Computed values

## Sr3TaO5 [P4/mmm]
r2SCAN results
crystal density: 5.89 g/cm^3
signed distance to the hull of all other phases (positive above): 193 meV per atom
cohesive energy of the solid: 5.98 eV atom⁻¹
N(EF): 0.07 per eV per atom

## FeSbO4 [I41md]
r2SCAN+U+rVV10 results
shear elastic modulus: 103 GPa
modulus of elasticity in tension: 266 GPa

## TlBiTe2 [R-3m]
r2SCAN+rVV10 results
average volume per atom: 34.7 A^3/atom

## Sr2LaAlO5 [P21/c]
r2SCAN results
crystal density: 5.12 g/cm^3
cohesive energy of the solid: 6.13 eV atom⁻¹

## Ca2Mg4NiS7 [R-3m]
HSE06 results
calculated E_gap: 2.87 eV

## TiSnWO7 [C2]
r2SCAN+rVV10 results
net magnetization: 0.00 μ_B/atom

## ZnAl2GeSe6 [P21212]
r2SCAN+rVV10 results
E_form: -0.76 eV atom⁻¹

## ScF3 [P-3m1]
r2SCAN results
incompressibility: 111 GPa
experiment: ScF3 (Pm-3m): bulk modulus = 60 GPa (powder, high-pressure diffraction in silicone oil)

## BiCrGeO5 [C2/c]
r2SCAN+U+rVV10 results
E_form: -1.89 eV atom⁻¹

## Sn2Si [Imm2]
r2SCAN results
crystal density: 4.95 g/cm^3
signed distance to the hull of all other phases (positive above): 118 meV per atom
cohesive energy of the solid: 3.61 eV atom⁻¹

## CoNiPd2 [I4/mmm]
r2SCAN results
site magnetic moment (max.): 2.22 μB
μ_0M_s: 0.79 T
magnitude of the spin polarization at the Fermi level: 77 %
min(E_non-FM) − EFM: 39 meV per magnetic atom

## FeCoPt2 [P4/mmm]
r2SCAN results
net magnetization: 1.49 μ_B/atom

## Ca2MgCdAs2I2 [P3m1], light: 450, lifetime: 1, gap: HSE06, bands: semilocal
AMSET (on r2SCAN's bands) results
electron mobility (μe) of the cell's absorber: 143.8 cm2/V·s
hole mobility μp in the solar cell: 42.6 cm2/V·s

## Bi2RuO5 [C2/c]
r2SCAN+rVV10 results
site magnetic moment (max.): 1.02 μB
μ_0M_s: 0.00 T
min(E_non-FM) − EFM: -7 meV per magnetic atom

## Zr3Ta2Ga2Si [Cmcm], (001) surface plane
r2SCAN results
surface energy per unit area: 2.32 J m-2

## BaAgSb [I41md]
r2SCAN+rVV10 results
E_form: -0.88 eV atom⁻¹